Computed values

## Ti$_8$C$_5$O$_3$ (space group R$\bar{3}$m), Va$_{\mathrm{Ti}}^{0}$ center (next to 4 C and 2 O), 32-atom cell
DFT (r2SCAN) results
density of states within about 0.4 eV of the Fermi level: 0.308 states/eV per atom

## CsFe$_2$SbP (space group Cmcm)
TM results
density of states within about 0.4 eV of the Fermi level: 0.693 states/eV per atom
spin polarisation near the Fermi level: -54.49 %
largest spin moment on one atom: 0.914 μB

## Ba$_3$Ag$_2$ (space group R$\bar{3}$), Au$_{\mathrm{Ag}}$ center, 1 in 12
vdW-DF2 results
density of states within about 0.4 eV of the Fermi level: 1.008 states/eV per atom

## Ti3NTe (space group Cmcm), Bi substituting for Ti (site 2 of 2), 1 in 18
optB88-vdW results
density of states within about 0.4 eV of the Fermi level: 0.667 states/eV per atom

## Ca$_4$Al$_3$Si (space group Pmm2)
sX-LDA results
density of states within about 0.4 eV of the Fermi level: 0.516 states/eV per atom

## Ti$_3$Bi (space group C2), Ti$_{\mathrm{i}}^{0}$ center, 32-atom cell
MVS results
density of states within about 0.4 eV of the Fermi level: 0.969 states/eV per atom

## L10 NiPt (space group P4/mmm)
r²SCAN+SOC results
density of states within about 0.4 eV of the Fermi level: 1.085 states/eV per atom
largest spin moment on one atom: 0.889 μB
largest orbital moment on one atom, in size: 0.070 μB
measured: Ni0.5Pt0.5 (alloy, Fm-3m): ordered moment = 0.28 μB (for Ni, magnetic diffuse neutron scattering)

## Sr$_4$YSe$_5$ (space group I4/m), Te$_{\mathrm{Se}}$ center (next to 4 Sr and 2 Y), 1 in 15
hybrid DFT (HSE06) results
density of states within about 0.4 eV of the Fermi level: 0.241 states/eV per atom

## NbTi$_5$Si$_6$ (space group Immm), Ge$_{\mathrm{Si}}$ center (site 1 of 3), 1 in 12
hybrid DFT (HSE06) results
density of states within about 0.4 eV of the Fermi level: 0.415 states/eV per atom

## KFe2Se3 (space group Cmcm)
HSE12 results
density of states within about 0.4 eV of the Fermi level: 0.282 states/eV per atom
spin polarisation near the Fermi level: 62.24 %
largest spin moment on one atom: 2.939 μB
measured: ordered moment = 2.1 μB (for Fe, 5 K, neutron powder diffraction)

## ZrNbCo$_4$ (space group F$\bar{4}$3m), Zr$_{\mathrm{Co}}^{0}$ center, 24-atom cell
TM results
density of states within about 0.4 eV of the Fermi level: 1.362 states/eV per atom
spin polarisation near the Fermi level: -12.79 %
net spin moment of the cell: 5.45 μB
largest spin moment on one atom: 0.716 μB

## Hf2TiCN2 (space group P-3m1)
rSCAN results
density of states within about 0.4 eV of the Fermi level: 0.325 states/eV per atom

## ZrW$_4$O$_{12}$ (space group I4/mmm)
DFT-PBEsol results
density of states within about 0.4 eV of the Fermi level: 0.260 states/eV per atom

## Ir$_4$Cu$_3$O$_{12}$ (space group Im$\bar{3}$), Ir$_{\mathrm{i}}^{0}$ center, 38-atom cell
r²SCAN+rVV10 results
density of states within about 0.4 eV of the Fermi level: 0.590 states/eV per atom

## Pt$_2$Au$_2$Cu$_3$ (space group P$\bar{1}$), Pt$_{\mathrm{Cu}}^{0}$ center (next to 4 Au, 6 Cu and 2 Pt), 28-atom cell
DFT (r2SCAN) results
density of states within about 0.4 eV of the Fermi level: 0.448 states/eV per atom

## Ca$_2$AgTeO$_6$ (space group P1)
DFT-PBEsol results
density of states within about 0.4 eV of the Fermi level: 0.263 states/eV per atom